ordered In0.25Ga0.75Te0.25Se0.75 in P3m1 (+3% strain applied along the [11-20] axis) was studied in PBE+D3(BJ) (remark: without LO-TO splitting), where its highest Γ-point phonon frequency equals 283 cm-1.
TiAlC2 in P4/mmm was studied in PET-OMAD-S (machine-learned potential) (remark: without LO-TO splitting), where its highest Γ-point phonon frequency equals 657 cm-1.
Within DFT-PBE, CuAu-type In0.5Ga0.5As (+1.5% strain applied along the [110] axis) (remark: without LO-TO splitting) is found to have a highest Γ-point phonon frequency of 230 cm-1.
B20 CoSi in P213 was studied in PET-MAD-S 1.6 (machine-learned potential) (remark: without LO-TO splitting), where its highest Γ-point phonon frequency equals 439 cm-1. In experiments on CoSi (P213), the highest zone-centre phonon is 423.4 cm⁻¹ (B20 cubic, single crystal, 40 K, inelastic neutron scattering).
LiCl in P63mc (-2.4% biaxial strain parallel to (0001)) was studied in DFT-PBE (remark: without LO-TO splitting), where its highest Γ-point phonon frequency equals 379 cm-1. Measurements on LiCl (Fm-3m) find a highest zone-centre phonon of 201 cm⁻¹ (film, far-infrared transmission).
Within DFT-PBEsol, In3PAsSb in Imm2 (remark: without LO-TO splitting) is found to have a highest Γ-point phonon frequency of 285 cm-1.
Within bond-order (force field), WZ GaAs (-1.5% strain applied along the [11-20] axis) (remark: without LO-TO splitting) is found to have a highest Γ-point phonon frequency of 312 cm-1. When GaAs (P63mc) is measured, the highest zone-centre phonon is 267 cm⁻¹ (nanostructure, Raman scattering at room temperature).
Within DFT-PBE, a two-dimensional crystal of ordered WSe1.5S0.5 (remark: without LO-TO splitting) is found to have a highest Γ-point phonon frequency of 384 cm-1.
Within DFT-PBE, L12 Pt3Sn (5 GPa) (remark: without LO-TO splitting) is found to have a highest Γ-point phonon frequency of 175 cm-1.
Within DFT-PBEsol, NbZr3O8 in Pmmm (remark: without LO-TO splitting) is found to have a highest Γ-point phonon frequency of 663 cm-1.
Within PET-MAD-S 1.6 (machine-learned potential), ordered AlSe0.25S0.75 in Pm (remark: without LO-TO splitting) is found to have a highest Γ-point phonon frequency of 472 cm-1.
Within GFN1-xTB (tight binding), ordered InP0.5As0.5 in P-4m2 (+1.5% biaxial strain parallel to (001)) (remark: without LO-TO splitting) is found to have a highest Γ-point phonon frequency of 322 cm-1.
HfTi4N5 in I4/m was studied in PET-OMat-S (machine-learned potential) (remark: without LO-TO splitting), where its highest Γ-point phonon frequency equals 598 cm-1.
Within EAM (force field), B2 CoAl in Pm-3m (+1% biaxial strain in the (001) plane, other dimensions held) (remark: without LO-TO splitting) is found to have a highest Γ-point phonon frequency of 279 cm-1.
Within PET-OMat-S (machine-learned potential), hexagonal WC in P-6m2 ((0001) in-plane biaxial strain of +1%, no out-of-plane cell relaxation) (remark: without LO-TO splitting) is found to have a highest Γ-point phonon frequency of 597 cm-1.
Within PET-OMat-S (machine-learned potential), LiAg3Cl4 in P-43m (remark: without LO-TO splitting) is found to have a highest Γ-point phonon frequency of 302 cm-1.
Within PET-OMAD-S (machine-learned potential), In2BSb3 in I-4m2 (remark: without LO-TO splitting) is found to have a highest Γ-point phonon frequency of 466 cm-1.
As2SbTe2S in P-3m1 was studied in DFT (LDA) (remark: without LO-TO splitting), where its highest Γ-point phonon frequency equals 205 cm-1.
Within PET-MAD-S 1.6 (machine-learned potential), Ge5Si in Imm2 (remark: without LO-TO splitting) is found to have a highest Γ-point phonon frequency of 383 cm-1.
Within PET-MAD-S 1.6 (machine-learned potential), ordered PbS0.2Te0.8 in I4/mmm (remark: without LO-TO splitting) is found to have a highest Γ-point phonon frequency of 178 cm-1.
Within PW91, zinc-blende GaP in F-43m (+1% biaxial strain in the (110) plane) (remark: without LO-TO splitting) is found to have a highest Γ-point phonon frequency of 349 cm-1. In experiments on unstrained GaP (F-43m), the highest zone-centre phonon is 364.2 cm⁻¹ (far-infrared ellipsometry).
MoC2 in I4/mmm was studied in MACE-MPA-0 (machine-learned potential) (remark: without LO-TO splitting), where its highest Γ-point phonon frequency equals 1080 cm-1.
V2IrNiSi2 in R3m was studied in PET-OMat-S (machine-learned potential) (remark: without LO-TO splitting), where its highest Γ-point phonon frequency equals 314 cm-1.
Within rigid-ion Morse (force field), 2H-CuAlO2 in P63/mmc (-1.2% biaxial strain in the (0001) plane) (remark: without LO-TO splitting) is found to have a highest Γ-point phonon frequency of 991 cm-1. In experiments on unstrained CuAlO2 (delafossite 3R, R-3m), the highest zone-centre phonon is 773 cm⁻¹ (powder, 300 K, Raman spectroscopy).
Within PET-OMat-S (machine-learned potential), W5MoN6 in P-6m2 (remark: without LO-TO splitting) is found to have a highest Γ-point phonon frequency of 470 cm-1.
Within DFT-PBE, h-MgO in P63/mmc (-1.6% biaxial strain parallel to (11-20)) (remark: without LO-TO splitting) is found to have a highest Γ-point phonon frequency of 559 cm-1. In experiments on unstrained MgO (rocksalt, Fm-3m), the highest zone-centre phonon is 401 cm⁻¹ (powder, IR absorption).
Within DFT-PBE, Lu2AlN3 in P-3m1 (3 GPa) (remark: without LO-TO splitting) is found to have a highest Γ-point phonon frequency of 641 cm-1.
MoAsBr in R3m (at 2 GPa) was studied in PET-MAD-S 1.6+D3(BJ) (machine-learned potential) (remark: without LO-TO splitting), where its highest Γ-point phonon frequency equals 322 cm-1.
Within DFT-PBEsol, a two-dimensional crystal of MoS2 (+3% uniaxial strain along the shortest lattice vector) (remark: without LO-TO splitting) is found to have a highest Γ-point phonon frequency of 467 cm-1.
Within DFT-PBEsol, CsCu3S2 in C2/m (remark: without LO-TO splitting) is found to have a highest Γ-point phonon frequency of 326 cm-1.
A two-dimensional crystal of MoSSe (+3.6% uniaxial strain along the shortest lattice vector) was studied in Stillinger-Weber (force field) (remark: without LO-TO splitting), where its highest Γ-point phonon frequency equals 489 cm-1.
InTe in C2/m (-1.5% biaxial strain parallel to (001)) was studied in PBE+D3(BJ) (remark: without LO-TO splitting), where its highest Γ-point phonon frequency equals 188 cm-1.